First-principles data

Formula  Symmetry  Case  measured  Method  Remark  Volume [Å³ per atom]
trigonal Co2GaGe2  P-3m1  -  -  TM  -  13.2
rhombohedral Mo3S5Se  R3  -  -  LDA  -  17.8
tetragonal BaBe2P2  I4/mmm  -  -  SCAN  -  18.0
rhombohedral HfCoNiSi3  R3m  under 6 GPa  -  PET-OMat-S (machine-learned potential)  -  14.1
orthorhombic WTi2VC4  Pmm2  -  -  r2SCAN  -  10.3
Ti2CuPd5  I4/mmm  -3.6% biaxial strain in the (001) plane  -  PBEsol  -  13.7
trigonal CsLuS2O8  P-3m1  -  -  PBEsol  -  18.0
cubic Si5Ge3  P-43m  -  -  PET-OMat-S (machine-learned potential)  -  21.5
rhombohedral ScZnAlO4  R3m  [0001] axis strained uniaxially by -1.2%  -  rVV10  -  11.2
trigonal Sc2H2IBr3  P3m1  -  -  rVV10  -  20.7
monoclinic MgCdZn2TeS3  Cm  -  -  PET-OMAD-S (machine-learned potential)  -  23.5
cubic antiperovskite Ca3GeO  Pm-3m  -  volume = 21.14 Å³/atom (diffraction)  r2SCAN  -  20.8
orthorhombic TaCuAl  Imma  -  -  MACE-MPA-0 (machine-learned potential)  -  14.4
LaLuSe3  Pnma  -  -  PBEsol  -  26.4
Na2TiO3  C2/c  -  -  PBEsol  -  13.3
triclinic MoWO6  P-1  -  -  r2SCAN  -  13.2
CuAu-I-type MnPd  -  -  volume = 14.84 Å³/atom (diffraction)  MS-PBEl  -  14.7
tetragonal Al2Te5  I4/m  -  -  r2SCAN  -  33.2
cubic HfFe5  F-43m  [110] axis strained uniaxially by +2.4%  -  HSE06  -  14.0
β-strontium cyanamide  -  -  volume = 17.12 Å³/atom (293 K, diffraction)  PET-OMAD-S (machine-learned potential)  -  16.8
tetragonal SnMoO4  I4_1md  -  -  PBEsol  not the ground state  11.7
trigonal silicon diselenide  P3_221  -  SiSe2 (Ibam): volume = 28.28 Å³/atom (diffraction)  PET-OMat-S (machine-learned potential)  -  26.5
rhombohedral Ga4PAs2Sb  R3m  -  -  PBEsol  -  23.4
tetragonal V3Cu2  I4/mmm  under 6 GPa  -  PBEsol  -  12.0